{"formula": "monoclinic Al2 O5 V1", "sg": "C2/c, no. 15", "xc": "r2SCAN+U", "G [GPa]": 74, "Young's modulus (Y) [GPa]": 185}
{"formula": "orthorhombic Al1 La2 Te1", "sg": "Cmcm, no. 63", "xc": "r2SCAN+rVV10", "G [GPa]": 30, "Young's modulus (Y) [GPa]": 76}
{"formula": "tetragonal Ca1 In2 N4 Sn1", "sg": "I-42m, no. 121", "xc": "DFT-r2SCAN", "G [GPa]": 43, "Young's modulus (Y) [GPa]": 115}
{"formula": "CsCl-type NiAl", "xc": "DFT-r2SCAN", "G [GPa]": 85, "Young's modulus (Y) [GPa]": 220, "experiment": "shear modulus 76 GPa, Young's modulus 193 GPa (polycrystal, 295 K)"}
{"formula": "Na2MgMnO4", "sg": "P2/c", "xc": "r2SCAN+U", "G [GPa]": 88, "Young's modulus (Y) [GPa]": 212}
{"formula": "rhombohedral Hg1 In1 P1 Se1", "sg": "R3m, no. 160", "xc": "DFT-r2SCAN", "G [GPa]": 23, "Young's modulus (Y) [GPa]": 62}
{"formula": "cubic Al1 Ba1 H6 Na1", "sg": "F-43m, no. 216", "xc": "DFT-r2SCAN", "G [GPa]": 21, "Young's modulus (Y) [GPa]": 51}
{"formula": "CoGa4Al", "sg": "I4/mcm", "xc": "DFT-r2SCAN", "G [GPa]": 43, "Young's modulus (Y) [GPa]": 112}
{"formula": "orthorhombic Co5 Fe1 Mn6", "sg": "Immm, no. 71", "xc": "DFT-r2SCAN", "G [GPa]": 105, "Young's modulus (Y) [GPa]": 261}
{"formula": "trigonal Li1 Na1 S2 Zn1", "sg": "P3m1, no. 156", "xc": "DFT-r2SCAN", "G [GPa]": 27, "Young's modulus (Y) [GPa]": 68}
{"formula": "orthorhombic B6 Ta5", "sg": "Cmmm, no. 65", "xc": "DFT-r2SCAN", "G [GPa]": 228, "Young's modulus (Y) [GPa]": 548}
{"formula": "TcNi", "sg": "P4/mmm", "xc": "DFT-r2SCAN", "G [GPa]": 117, "Young's modulus (Y) [GPa]": 308}
{"formula": "rhombohedral O8 Rb2 Se2 Sr1", "sg": "R-3m, no. 166", "xc": "DFT-r2SCAN", "G [GPa]": 20, "Young's modulus (Y) [GPa]": 51}
{"formula": "BaEr2CoO5", "sg": "Immm", "xc": "r2SCAN+U", "G [GPa]": 75, "Young's modulus (Y) [GPa]": 192}
{"formula": "Li3Au2In3", "sg": "R3m", "xc": "r2SCAN+rVV10", "G [GPa]": 25, "Young's modulus (Y) [GPa]": 66}
{"formula": "Ti3SnC", "sg": "Cmcm", "xc": "DFT-r2SCAN", "G [GPa]": 86, "Young's modulus (Y) [GPa]": 214}
{"formula": "monoclinic In1 Se1 Te1", "sg": "P21/c, no. 14", "xc": "r2SCAN+rVV10", "G [GPa]": 13, "Young's modulus (Y) [GPa]": 33}
{"formula": "hexagonal In1 La1 Rh1", "sg": "P-62m, no. 189", "xc": "DFT-r2SCAN", "G [GPa]": 25, "Young's modulus (Y) [GPa]": 70}
{"formula": "monoclinic Ag2 F7 Sn1", "sg": "C2/c, no. 15", "xc": "r2SCAN+rVV10", "G [GPa]": 25, "Young's modulus (Y) [GPa]": 65}
{"formula": "tetragonal As1 Be1 Na1 O4", "sg": "I-4, no. 82", "xc": "r2SCAN+rVV10", "G [GPa]": 41, "Young's modulus (Y) [GPa]": 102}
{"formula": "cubic Al1 Co2 Zr1", "sg": "Fm-3m, no. 225", "xc": "DFT-r2SCAN", "G [GPa]": 99, "Young's modulus (Y) [GPa]": 244}
{"formula": "tetragonal Be1 Hg1 Se2", "sg": "I-42d, no. 122", "xc": "DFT-r2SCAN", "G [GPa]": 29, "Young's modulus (Y) [GPa]": 76}
{"formula": "monoclinic Sb1 Se2", "sg": "C2/m, no. 12", "xc": "r2SCAN+rVV10", "G [GPa]": 14, "Young's modulus (Y) [GPa]": 35}
{"formula": "orthorhombic Fe1 Li1 Mn1 O4", "sg": "Imma, no. 74", "xc": "r2SCAN+U", "G [GPa]": 73, "Young's modulus (Y) [GPa]": 186}
{"formula": "Zr2Mo3Co", "sg": "P63/mmc", "xc": "DFT-r2SCAN", "G [GPa]": 51, "Young's modulus (Y) [GPa]": 141}
{"formula": "triclinic Al17 N3 O21", "sg": "P1, no. 1", "xc": "DFT-r2SCAN", "G [GPa]": 133, "Young's modulus (Y) [GPa]": 332}
{"formula": "hexagonal Cu1 Ge1 Li1", "sg": "P-6m2, no. 187", "xc": "DFT-r2SCAN", "G [GPa]": 38, "Young's modulus (Y) [GPa]": 97}
{"formula": "tetragonal Pb3 Sn1 Te4", "sg": "P4/mmm, no. 123", "xc": "r2SCAN+rVV10", "G [GPa]": 28.4, "Young's modulus (Y) [GPa]": 70}
{"formula": "Ti2NbPd", "sg": "P4/mmm", "xc": "DFT-r2SCAN", "G [GPa]": 53, "Young's modulus (Y) [GPa]": 143}
{"formula": "hexagonal Al3 C8 V12", "sg": "P63/mcm, no. 193", "xc": "DFT-r2SCAN", "G [GPa]": 160, "Young's modulus (Y) [GPa]": 383}
{"formula": "orthorhombic O13 P4 Y2", "sg": "C2221, no. 20", "xc": "DFT-r2SCAN", "G [GPa]": 36, "Young's modulus (Y) [GPa]": 94}
{"formula": "monoclinic Ca1 O5 V3", "sg": "P21/m, no. 11", "xc": "r2SCAN+U", "G [GPa]": 90, "Young's modulus (Y) [GPa]": 230}